- Tl$_{3}$Cu$_{5}$O$_{4}$ (C2, monoclinic): r²SCAN mass density 7.609 g/cm3, avg. NN distance r$_{NN}$ 2.007 angstrom, a-axis lattice constant 6.159 angstrom, b 7.931 angstrom, cell length c 9.010 angstrom, cell angle beta (conventional cell) 99.39 °
- LuIn$_{2}$GaO$_{6}$ (P$\bar{6}$m2, hexagonal): PBE mass density 7.146 g/cm3, avg. NN distance r$_{NN}$ 2.091 angstrom, a-axis lattice constant 3.508 angstrom, cell length c 12.44 angstrom
- MnCo$_{2}$Pt$_{3}$Ni$_{2}$ (P4mm, tetragonal): PBEsol mass density 14.67 g/cm3, avg. NN distance r$_{NN}$ 2.536 angstrom, a-axis lattice constant 2.663 angstrom, avg. NN distance at the Mn site (12 neighbors) 2.502 angstrom
- Ta$_{2}$W (Fmmm, orthorhombic): PBEsol mass density 17.87 g/cm3, avg. NN distance r$_{NN}$ 2.753 angstrom, a-axis lattice constant 3.223 angstrom, b 4.614 angstrom, cell length c 13.64 angstrom, avg. NN distance at the Ta site (14 neighbors) 2.995 angstrom
- InBSF$_{4}$ (F$\bar{4}$3m, cubic): PBE mass density 4.111 g/cm3, avg. NN distance r$_{NN}$ 1.863 angstrom, a-axis lattice constant 7.228 angstrom, avg. NN distance at the S site (20 neighbors) 3.036 angstrom
- TaMo (Pm$\bar{3}$m, cubic): r²SCAN mass density 13.78 g/cm3, avg. NN distance r$_{NN}$ 2.788 angstrom
- Ca$_{2}$GeO$_{4}$ (P2$_{1}$/c, monoclinic): PBEsol mass density 3.640 g/cm3, avg. NN distance r$_{NN}$ 1.915 angstrom, a-axis lattice constant 5.835 angstrom, b 8.270 angstrom, cell length c 9.213 angstrom, cell angle beta (conventional cell) 117.2 °; vs observed: Ca2GeO4 (γ, olivine type, Pnma): density 3.53 g/cm³
- demicheleite-(I) (BiSI) (Pnma): PBE+D3(BJ) mass density 6.822 g/cm3, avg. NN distance r$_{NN}$ 2.821 angstrom, a-axis lattice constant 8.455 angstrom, b 4.158 angstrom, cell length c 10.19 angstrom, avg. NN distance at the I site (2 neighbors) 3.219 angstrom; vs observed: density 6.87 g/cm³ (298 K, X-ray), a = 8.516, b = 4.176, c = 10.264 Å (powder, 300 K, synchrotron XRD, on the paper's own axes)
- S1 Se1 Te1 Zn3 (P3m1): PBE mass density 4.946 g/cm3, avg. NN distance r$_{NN}$ 2.456 angstrom, a-axis lattice constant 4.099 angstrom, cell length c 10.03 angstrom, avg. NN distance at the Zn site (4 neighbors) 2.513 angstrom
- SnHf$_{3}$O$_{8}$ (Cmmm, orthorhombic): PBE mass density 8.526 g/cm3, avg. NN distance r$_{NN}$ 2.094 angstrom, a-axis lattice constant 6.849 angstrom, b 6.889 angstrom, cell length c 6.457 angstrom, avg. NN distance at the Hf site (6 neighbors) 2.095 angstrom
- CaIn$_{2}$Se$_{4}$ (I$\bar{4}$2m, tetragonal): PBE mass density 4.220 g/cm3, avg. NN distance r$_{NN}$ 2.666 angstrom, a-axis lattice constant 5.863 angstrom, cell length c 13.41 angstrom, avg. NN distance at the Ca site (4 neighbors) 2.868 angstrom
- In2PBi (R3m): PBEsol mass density 6.281 g/cm3, avg. NN distance r$_{NN}$ 2.637 angstrom, a-axis lattice constant 4.418 angstrom, cell length c 22.03 angstrom, avg. NN distance at the Bi site (4 neighbors) 2.841 angstrom
- Hf$_{2}$CTa (Imm2, orthorhombic): r²SCAN mass density 13.78 g/cm3, avg. NN distance r$_{NN}$ 2.301 angstrom, a-axis lattice constant 3.069 angstrom, b 8.166 angstrom, cell length c 5.289 angstrom, avg. NN distance at the Ta site (2 neighbors) 2.164 angstrom
- delta′-NbN: PBE mass density 8.286 g/cm3, avg. NN distance r$_{NN}$ 2.213 angstrom, a-axis lattice constant 2.982 angstrom, cell length c 5.564 angstrom, d$_{min}$(Nb–any atom) 2.213 angstrom; vs observed: a = 2.97, c = 5.55 Å (δ'); NbN (phase not stated): density 8470 kg/m³
- NbRu2Co (P4/mmm): PBEsol mass density 10.97 g/cm3, avg. NN distance r$_{NN}$ 2.666 angstrom, a-axis lattice constant 3.770 angstrom, cell length c 3.770 angstrom, avg. NN distance at the Nb site (12 neighbors) 2.666 angstrom
- cubic CaFeO$_{3}$: PBEsol mass density 4.608 g/cm3, avg. NN distance r$_{NN}$ 2.019 angstrom, a-axis lattice constant 3.729 angstrom, avg. NN distance at the Ca site (12 neighbors) 2.637 angstrom
- ZrSi$_{5}$C$_{3}$Ge$_{3}$ (P3m1, trigonal): PBEsol mass density 4.128 g/cm3, avg. NN distance r$_{NN}$ 2.081 angstrom, a-axis lattice constant 3.517 angstrom, cell length c 18.24 angstrom, avg. NN distance at the Zr site (3 neighbors) 2.138 angstrom
- Ag$_{5}$AuSn$_{2}$ (Pmm2, orthorhombic): PBE mass density 10.40 g/cm3, avg. NN distance r$_{NN}$ 2.974 angstrom, a-axis lattice constant 4.891 angstrom, b 6.015 angstrom, cell length c 5.283 angstrom, avg. NN distance at the Au site (12 neighbors) 3.019 angstrom
- HgMgSe2 (P3m1): PBEsol mass density 5.757 g/cm3, avg. NN distance r$_{NN}$ 2.602 angstrom, a-axis lattice constant 4.292 angstrom, cell length c 6.923 angstrom, avg. NN distance at the Mg site (4 neighbors) 2.585 angstrom
- TiNb$_{3}$Ru$_{8}$ (P$\bar{4}$m2, tetragonal): PBE mass density 10.10 g/cm3, avg. NN distance r$_{NN}$ 2.688 angstrom, a-axis lattice constant 5.093 angstrom, cell length c 7.195 angstrom, avg. NN distance at the Ru site (6 neighbors) 2.546 angstrom
- Ga$_{4}$P$_{3}$As (Amm2, orthorhombic): PBEsol mass density 4.481 g/cm3, avg. NN distance r$_{NN}$ 2.364 angstrom, a-axis lattice constant 3.885 angstrom, b 7.767 angstrom, cell length c 10.97 angstrom, avg. NN distance at the Ga site (4 neighbors) 2.378 angstrom
- PbLa3As3S (P-6m2): PBEsol mass density 5.613 g/cm3, avg. NN distance r$_{NN}$ 2.880 angstrom, a-axis lattice constant 5.065 angstrom, cell length c 11.72 angstrom, avg. NN distance at the Pb site (3 neighbors) 2.925 angstrom
- GaInAsSb (Pmm2, orthorhombic): PBE mass density 5.301 g/cm3, avg. NN distance r$_{NN}$ 2.627 angstrom, a-axis lattice constant 4.364 angstrom, b 4.400 angstrom, cell length c 6.220 angstrom, avg. NN distance at the In site (4 neighbors) 2.755 angstrom
- NbMoS4 (Pm): PBE+D3(BJ) mass density 4.984 g/cm3, avg. NN distance r$_{NN}$ 2.416 angstrom, a-axis lattice constant 5.608 angstrom, b 3.232 angstrom, cell length c 6.123 angstrom, cell angle beta (conventional cell) 107.9 °
- inverse Heusler Mn2CoGe (F-43m), +1% uniaxial strain along [001]: PBEsol (remark: doubtful) mass density 8.884 g/cm3, avg. NN distance r$_{NN}$ 2.447 angstrom, shortest Co nearest-neighbour distance 2.447 angstrom, longest Co bond length in the first coordination shell 2.447 angstrom, mean transverse normal strain -0.412 %
- MgSiO$_{3}$ (R3m, rhombohedral): rev-vdW-DF2 mass density 2.972 g/cm3, avg. NN distance r$_{NN}$ 1.845 angstrom, a-axis lattice constant 2.964 angstrom, cell length c 22.11 angstrom, avg. NN distance at the Si site (6 neighbors) 1.906 angstrom; vs observed: MgSiO3 (phase not stated): density 3.192 g/cm³ (298 K, monoclinic crystals)
- SbAlP2 (R3m): PBE mass density 3.264 g/cm3, avg. NN distance r$_{NN}$ 2.440 angstrom, a-axis lattice constant 3.879 angstrom, cell length c 24.68 angstrom, avg. NN distance at the Sb site (4 neighbors) 2.912 angstrom
- MnFe$_{3}$ (P4/mmm, tetragonal): LDA mass density 8.909 g/cm3, avg. NN distance r$_{NN}$ 2.378 angstrom, a-axis lattice constant 2.734 angstrom, cell length c 5.546 angstrom, d$_{min}$(Fe–any atom) 2.377 angstrom
- CoNiB$_{2}$ (Pmn2$_{1}$, orthorhombic): PBEsol mass density 7.506 g/cm3, avg. NN distance r$_{NN}$ 1.943 angstrom, a-axis lattice constant 2.971 angstrom, b 5.346 angstrom, cell length c 3.879 angstrom, avg. NN distance at the Co site (7 neighbors) 2.092 angstrom
- AgLaTiO4 (I4mm): PBEsol mass density 6.652 g/cm3, avg. NN distance r$_{NN}$ 2.046 angstrom, a-axis lattice constant 3.736 angstrom, cell length c 12.83 angstrom, avg. NN distance at the Ag site (9 neighbors) 2.708 angstrom
- InGaS2 (P-6m2): PBE+D3(BJ) mass density 4.323 g/cm3, avg. NN distance r$_{NN}$ 2.445 angstrom, a-axis lattice constant 3.733 angstrom, cell length c 15.83 angstrom, avg. NN distance at the S site (3 neighbors) 2.445 angstrom
- RhCuAl$_{4}$ (Cmmm, orthorhombic): PBEsol mass density 4.635 g/cm3, avg. NN distance r$_{NN}$ 2.521 angstrom, a-axis lattice constant 5.465 angstrom, b 8.471 angstrom, cell length c 4.246 angstrom, avg. NN distance at the Rh site (10 neighbors) 2.566 angstrom